DFT results

Compound & Symmetry & Case & Functional & Average volume per atom [Å3/atom] & measured \\
\hline
hexagonal SnGe & P6₃mc & - & PBEsol & 28 & - \\
trigonal HfPt₄Se₇Te₃ & P3m1 & - & rev-vdW-DF2 & 23 & - \\
Nb4VC3 & P63/mmc & - & MACE-MPA-0 (machine-learned potential) & 13 & - \\
trigonal Co₅RhPt₂ & P3m1 & - & r²SCAN & 13 & - \\
rhombohedral NiGeO₃ & R-3 & - & rigid-ion Morse (force field) & 10 & - \\
rhombohedral Hf₅Ga₂C₃ & R-3m & ε_biax = +0.8% in the (10-10) plane & PBEsol & 15 & - \\
tetragonal HfNbAg & I4mm & - & PBEsol & 18 & - \\
hexagonal Zr₂S & P6₃/mmc & under an applied pressure of 2.5 GPa & GFN1-xTB (tight binding) & 23 & - \\
Na2NiSnO4 & P2/m & spins parallel & r²SCAN & 11 & - \\
monoclinic C₆H₆N₂O₄S & Cc & under an applied pressure of 1.5 GPa & rVV10 & 9 & C6H6N2O4S (Cc) at ambient pressure: volume 10.65 Å³/atom (291 K, diffraction) \\
tetragonal YCr₂Ge₂ & I4/mmm & under an applied pressure of 7.5 GPa & CHGNet 0.3.0 (machine-learned potential) & 16 & - \\
tetragonal MoMnAs & P4/nmm & uniaxial [100] strain of +1.5% & PET-OMat-S (machine-learned potential) & 16 & - \\
tetragonal carbon diselenide (CSe₂) & P4₂/mnm & - & HSE06+D3 & 36 & - \\
trigonal SrLaPt₂P₂ & P-3m1 & ε_biax = +1% in the (0001) plane & r²SCAN & 22 & - \\
tetragonal Pt₄Ag₂InGa & P4/mmm & - & BEEF-vdW & 17 & - \\
In2Ge2O7 & Fd-3m & - & r²SCAN & 11 & In2Ge2O7 (C2/m): volume 12.54 Å³/atom (diffraction) \\